First-principles data

Ti4W3IrSi8 (Pm) | PET-OMAD-S (machine-learned potential) | volume per atom: 14.0 Å^3/atom
MoTi3Si4 (No. 6), +1% strain applied along the [010] axis | GGA-PBE | longest Mo bond length in the first coordination shell: 2.698 Å | average strain perpendicular to the loading direction: -0.339 %
CoNaSi2O6 (No. 15) | PBE+U | volume per atom: 11.1 Å^3/atom
galena (PbS) (Fm-3m), -1.5% uniaxial strain along [001] | GGA-PBE | volume per atom: 27.1 Å^3/atom [experiment: unstrained PbS (Fm-3m): volume = 26.06 Å³/atom (250 K, diffraction)]
BiBa2SbS6 (No. 12), +1.5% strain applied along the [100] axis | GGA-PBE (remark: doubtful) | mean density of states in a window of roughly ±0.2 eV centred on EF: 0.140 states/eV per atom
ZnNa2Se2 (No. 14) | GGA-PBE | volume per atom: 24.9 Å^3/atom
marcasite-type FeSe2 (No. 58) | GGA-PBE (remark: doubtful) | direction-averaged hole mass mh (harmonic mean): 0.775 m_0
HTaO3 (No. 167) | GGA-PBEsol | highest phonon frequency at q = 0 for the cell used in the calculation: 1256 1/cm
CoNiB2 (No. 11) | PET-OMAD-S (machine-learned potential) | volume per atom: 7.7 Å^3/atom
KCs2AsI6 (No. 225) | GGA-PBEsol | computed minimum direct band gap: 2.301 eV
Sn (Ia-3) | DFT-LDA | mean density of states in a window of roughly ±0.2 eV centred on EF: 0.286 states/eV per atom
MnSiN2 (No. 8), -4.5% [001] uniaxial strain, lateral dimensions fixed | GGA-PBE | net magnetization: 0.00 μ_B/atom